r2SCAN predicts that AgInSTe (space group I2_12_12_1, orthorhombic) has a ΔH_f of -0.46 eV atom⁻¹. LDA gives rock-salt CaO (space group Fm-3m) (+3% uniaxial strain along [110], other dimensions held) a calculated minimum vertical band gap of 3.747 eV. Experiment gives unstrained CaO (NaCl structure, Fm-3m) a smallest direct gap of 6.88 eV (2 K, at X). r2SCAN gives SrCaBeP2 (space group Cmc2_1, orthorhombic) a cell volume per atom of 21.9 A^3/atom. HSE06 predicts that Mg3ZnO2S2 (space group C2, monoclinic) has a calculated bandgap energy of 3.49 eV. r2SCAN+rVV10 gives W2Ti3C5 (space group P-6m2, hexagonal) a cell volume per atom of 10.5 A^3/atom. r2SCAN+rVV10 gives VFe4AlSi2 (space group R-3m, rhombohedral) an orientationally averaged effective hole mass (harmonic average) of 0.552 m_e. LDA gives Zn2Y (space group P6/mmm, hexagonal) a DOS within ~0.2 eV of E_F of 0.726 states/eV per atom and a mean magnitude of the group velocity on the Fermi surface of 4.529 10⁵ m/s. r2SCAN predicts that NaCl-type MgSe (remark: without LO-TO splitting) has a highest Γ-point phonon frequency of 183 1/cm. PBEsol predicts that TiTaMo2Ge2 (space group P4mm, tetragonal) has a ΔH_f of -0.32 eV atom⁻¹. r2SCAN gives CaSeO4 (space group I4_1/a, tetragonal) a G_VRH of 44.62 GPa, an E_VRH of 114.7 GPa, a single-crystal elastic constant C11 of 162.0 GPa, a single-crystal elastic constant C12 of 69.85 GPa, a single-crystal elastic constant C13 of 54.86 GPa and a single-crystal elastic constant C33 of 127.5 GPa. PBEsol predicts that Hg6SSe4Te (space group P3m1, trigonal) has a G_VRH of 13.70 GPa, an E_VRH of 37.66 GPa, a single-crystal elastic constant C11 of 68.88 GPa, a single-crystal elastic constant C12 of 43.85 GPa, a single-crystal elastic constant C13 of 35.56 GPa and a single-crystal elastic constant C33 of 81.74 GPa. r2SCAN gives NbW3Mo6 (space group Amm2, orthorhombic) a cell volume per atom of 15.9 A^3/atom. PET-MAD-S 1.6 (machine-learned potential) predicts that Hg3STe2 (space group Imm2, orthorhombic) (remark: without LO-TO splitting) has a highest Γ-point phonon frequency of 237 1/cm. LDA predicts that NbCd2Ag (space group P4/mmm, tetragonal) has a ΔH_f of 0.03 eV atom⁻¹. HSE06 gives SrZnO2 (space group Pnma, orthorhombic) (at 8 GPa) a cell parameter a of 5.674 angstrom, a unit cell dimension b of 3.277 angstrom, a lattice constant c of 11.02 angstrom, a ρ_calc of 6.000 g/cm³ and a mean nearest-neighbor separation of 2.078 angstrom. Experimentally, SrZnO2 (Pnma) has a = 5.84, b = 3.35, c = 11.37 Å (diffraction, on the paper's own axes). HISS+SOC gives K4LiI5 (space group R-3m, rhombohedral) a calculated bandgap energy of 4.85 eV. r2SCAN+SOC predicts that Pb4S2SeTe (space group C2/m, monoclinic) (remark: doubtful: it includes the strain energy of another functional's geometry) has a ΔH_f of -0.51 eV atom⁻¹. PET-OMat-S (machine-learned potential) gives YZrAg4 (space group Cmmm, orthorhombic) a bulk elastic modulus of 86 GPa. HSE06 gives CuAl2-type Ta2Ni (biaxially strained by +3% in the (001) plane) a cell volume per atom of 16.1 A^3/atom. In experiments on unstrained Ta2Ni (I4/mcm), the volume is 15.69 Å³/atom (diffraction). PET-MAD-S 1.6 (machine-learned potential) gives Sn5Ge3Si2 (space group Cm, monoclinic) a Debye temperature derived from elastic moduli of 253.9 K. HSE06+D3(BJ) gives Au2Se2BrCl (space group P1, triclinic) a max. Γ phonon freq. (computed cell) of 339.5 1/cm and a ΔH_mix relative to AuSeCl (P-1) and AuSeBr (P-1) of 0.547 meV per atom. HSE06 gives InGa2Se2 (space group R3m) a lowest ω_opt(Γ) (< 0 if imaginary) of 55.40 1/cm. r2SCAN predicts that Ca2ZnO3 (space group P-3m1) has a ΔH_f of -2.61 eV atom⁻¹. PET-OMAD-S (machine-learned potential) gives TlAlPAs (space group R3m, rhombohedral) a ΔH_f of -0.11 eV atom⁻¹. SevenNet-0 (machine-learned potential) gives SrTiNb2O8 (space group C2/m, monoclinic) a cell volume per atom of 16.5 A^3/atom. HSE06 gives CdZn2SSe2 (space group I-4m2, tetragonal) (keeping the MgZn2SSe2 lattice) a mean nearest-neighbor separation of 2.427 angstrom and a Cd-site bond length averaged over the 4 nearest neighbours of 2.602 angstrom. AM05 gives Cr2Co (space group Fd-3m, cubic) a DOS within ~0.2 eV of E_F of 1.091 states/eV per atom. PBEsol gives Ga2Te5 (space group I4/m) a cell volume per atom of 29.9 A^3/atom. PET-OMat-S (machine-learned potential) gives V2GaC (space group P63/mmc) (+3.6% uniaxial strain along [11-20], other dimensions held) a strain-induced change in total energy of 13.47 meV per atom and a σ (uniaxial, tension positive) of 9.500 GPa. r2SCAN+D3(BJ) predicts that Nb2O2IBr3 (space group P1, triclinic) (uniaxial [010] strain of +3%, laterally clamped) has a lowest ω_opt(Γ) (< 0 if imaginary) of 62.87 1/cm. PET-MAD-S 1.6+D3(BJ) (machine-learned potential) predicts that Sb4TeSe5 (space group Cm) has a bulk elastic modulus of 36 GPa. PBEsol predicts that Rb2FeIr3As4 (space group C222) has a ΔH_f of -0.41 eV atom⁻¹.